Calculated properties

- CaGeO3 perovskite (Pnma), ε_[001] = +0.5%, uniaxial: DFT-r2SCAN energy relative to the unstrained cell 0.219 meV/atom, uniaxial stress, positive in tension 1.373 GPa
- 3R-MoS2 (R3m), ε = +2% along [1-100], all other strain components zero: r²SCAN+D3(BJ) (remark: without LO-TO splitting) top optical phonon 466 cm⁻¹ [experiment: unstrained MoS2 (P63/mmc): highest zone-centre phonon = 470 cm⁻¹ (300 K, infrared reflectivity)]
- intermetallic Sc6Pd3LiAg2 (Immm): DFT (LDA) density of states within about 0.4 eV of the Fermi level 0.872 states/eV per atom
- Ga2Al2N3P (P3m1): rev-vdW-DF2 volume 13 Å³ per atom
- hafnium tin sulfide (Hf3SnS8) (P2): DFT-PBEsol bulk modulus 78 GPa
- scandium gallium aluminum nitride (ScGaAlN3) (P3m1), -1.5% equibiaxial strain in (0001): DFT-HSE06 theoretical band gap 2.5 eV
- hafnium titanium phosphide (Hf3TiP4) (P3m1): DFT-HSE06 density of states within about 0.2 eV of the Fermi level 0.204 states/eV per atom
- intermetallic Sc4HfAg (P4/mmm): vdW-DF2 density of states within about 0.2 eV of the Fermi level 1.772 states/eV per atom